DFT results

When the (11-20) CrMo3C2N2 surface (P-6m2) (4.2 Å film) is calculated with DFT (PBEsol) (remark: doubtful), the WF is 4.15 eV. When the (001) orthorhombic NiGe surface (Pnma) (8.6 Å film) is calculated with DFT (LDA), the WF is 4.59 eV. When the (111) LaB6 surface (Pm-3m) (9.5 Å film) is calculated with DFT (PBEsol), the WF is 4.15 eV. In the lab, it shows a work function of 2.8 eV (single crystal, (111) face, 300 K, field-emission retarding potential). When the (100) surface of IrCoGeSi (P21) (9.3 Å film) is calculated with revPBE, the WF is 4.45 eV.